Calculated properties

We ran HSE06 hybrid DFT on Ta2CuAgO6 (C2/m, No. 12) and found that its formation energy from the elements is -2.16 eV per atom. We ran r2SCAN+rVV10 on Sn7Cu7Li13Na (R3m, No. 160) and found that its formation energy from the elements is -0.30 eV per atom. We ran HSE06 hybrid DFT on Sr5GeTe3 (Cmcm) and found that its calculated bandgap is 0.62 eV. When AlCuTeS (Cc, No. 9) is calculated with r2SCAN meta-GGA, the bulk modulus B0 is 69 GPa. When Bi2Na3O6 (P2/c, No. 13) is calculated with HSE06 hybrid DFT, the calculated bandgap is 0.17 eV. When CsTaSb2 (I-42d) is calculated with HSE06+D3, the calculated bandgap is 0.44 eV. When W3Te2Se4 (Cmcm, No. 63) is calculated with r2SCAN meta-GGA, the volume per atom is 23.7 Å3/atom. When ottemannite Sn2S3 (Pnma) is calculated with r2SCAN+rVV10, the calculated bandgap is 0.82 eV. In experiments on Sn2S3 (Pnma), the band gap is 1.15 eV (powder, optical measurement).